Calculated properties

monoclinic Y3Rh7Si4 [C2/m] by r2SCAN meta-GGA -> Re(ε) at 633 nm -0.20, imaginary part of the dielectric function at 633 nm 23
monoclinic Ta7S12 [C2/m] by r2SCAN+rVV10 -> mean Bader basin volume V_Bader of Ta 13.0 Å3, mean Bader basin volume V_Bader of S 21.8 Å3
Zr5AuBi3 [P63/mcm] by r2SCAN meta-GGA -> reflectivity at 450 nm 44 %, reflectivity at 550 nm 47 %, reflectivity at 633 nm 50 %, reflectivity at 650 nm 51 %
tetragonal Ca2Cu3GaAl4 [P-4m2] by r2SCAN meta-GGA -> Cu–Al nearest-neighbor distance 2.43 angstrom, Ga–Al nearest-neighbor distance 2.55 angstrom, Ca–Al nearest-neighbor distance 3.17 angstrom
monoclinic TlAgHgCl5 [C2/c] by r2SCAN+rVV10 -> bare plasma frequency ωpl 0.45 eV, rms Fermi velocity ⟨v_F²⟩^(1/2) 1.51 ×10⁵ m/s, product of electrical resistivity ρ and carrier mean free path λ 403 ×10⁻¹⁶ Ω m², smallest principal plasma frequency 0.18 eV, maximum Drude plasma frequency 0.60 eV, resistivity–mean free path product along the best axis 245 ×10⁻¹⁶ Ω m²
monoclinic zirconium tungstate (ZrW2O8) [C2/m] by HSE06 hybrid DFT -> calculated smallest valence-to-conduction band separation at the same k-point 4.90 eV, calculated electronic band gap Eg with SOC included 4.77 eV, calculated spin-orbit-corrected direct band-gap energy 4.84 eV [measured: ZrW2O8 (P213): band gap = 4.0 eV]
RbTlFeBr4 [P21] by r2SCAN+U+rVV10 shifted to the HSE06 gap -> index of refraction along b at a wavelength of 589 nm 1.90, refractive index n for 589 nm light polarised nearly normal to the b–c plane 1.92, refractive index at 7° from [001] at a wavelength of 589 nm 1.96
monoclinic CsNiO2 [C2/c] by r2SCAN+U -> volume 22.1 Å3/atom
Pd2GeSb [P21/c] by r2SCAN meta-GGA -> D(EF) with spin-orbit interaction 0.37 per eV per atom
tetragonal HfRhAu2 [P4/nmm] by r2SCAN meta-GGA -> elastic constant C11 231 GPa, elastic constant C12 141 GPa, elastic constant C13 158 GPa, elastic constant C33 225 GPa, elastic constant C44 81.8 GPa, elastic constant C66 73.0 GPa
cubic Sr4Ti3TaO12 [Im-3m] by r2SCAN+U -> partial DOS of Sr 4d states at EF per eV and Sr atom 0.022, partial DOS of Ti 3d states at EF per eV and Ti atom 0.78, partial DOS of Ta 5d states at EF per eV and Ta atom 0.39, partial DOS of O 2p states at EF per eV and O atom 0.016
rhombohedral BaTa2O3(PO4)2 [R-3m] by r2SCAN with spin–orbit coupling -> Eg (r2SCAN+SOC) 3.20 eV
monoclinic Ca2Ni2Zn3 [C2/m] by r2SCAN meta-GGA -> color coordinate L* 78, a* value 3, CIE 1976 b* coordinate 4, chroma C* 5
tetragonal Ti5Zn2Sn [I4/mmm] by r2SCAN meta-GGA -> magnitude of ms(Ti) with SOC 0.66 μ_B, total spin magnetic moment with spin-orbit coupling 2.71 μB per formula unit
orthorhombic Zr2PtAl [Amm2] by r2SCAN meta-GGA -> interband part of Im ε(ω) at a photon energy of 3 eV 12, interband part of Im ε(ω) at a photon energy of 5 eV 8.3
triclinic C9H9N3O2S2 [P-1] by r2SCAN+rVV10 -> conduction-band effective mass 2.70 m0
hexagonal Ca3RhGa3Ge2 [P-62m] by r2SCAN meta-GGA -> interband part of Im ε(ω) at a photon energy of 3 eV 13, interband part of Im ε(ω) at a photon energy of 5 eV 8.5
monoclinic In2Ga4Bi [P2/m] by r2SCAN meta-GGA -> interband part of Im ε(ω) at a photon energy of 3 eV 6.6, interband part of Im ε(ω) at a photon energy of 5 eV 1.8
Na2MnSiO4(CO3) [P21/m] by r2SCAN+U shifted to the HSE06 gap -> static index of refraction (electronic only) 1.80, electronic dielectric constant 3.23, refractive index at 589 nm 1.86, zero-frequency electronic birefringence Δn(0) 0.139, refractive-index anisotropy at 589 nm 0.175, Abbe value 15
TlPaCl5 [C2/c] by r2SCAN+rVV10 -> energy above hull (E_hull) 59 meV per atom, E_coh per atom 4.20 eV/atom, ρ 4.79 g/cm^3, heat of formation with spin-orbit effects included -1.916 eV/atom
monoclinic BaBiBSe4 [P21/m] by r2SCAN shifted to the HSE06 gap with spin–orbit coupling -> index of refraction along b at a wavelength of 589 nm 3.93, n(589 nm, E ⊥ ab) 3.85, refractive index at 589 nm for light polarized along a 4.23
orthorhombic La3Ir2Zn9 [Immm] by r2SCAN meta-GGA -> worst-axis ρ0λ 26.3 ×10⁻¹⁶ Ω m²
hexagonal Sc3Ru3Ga2B [P-62m] by r2SCAN meta-GGA -> reflectivity at 450 nm 46 %, reflectivity at 550 nm 47 %, reflectivity at 633 nm 53 %, reflectivity at 650 nm 54 %
rhombohedral terbium formate (Tb(HCO2)3) [R3m] by r2SCAN meta-GGA -> mean Bader basin volume V_Bader of Tb 13.7 Å3, mean Bader basin volume V_Bader of H 4.2 Å3, mean Bader basin volume V_Bader of C 5.7 Å3, mean Bader basin volume V_Bader of O 13.3 Å3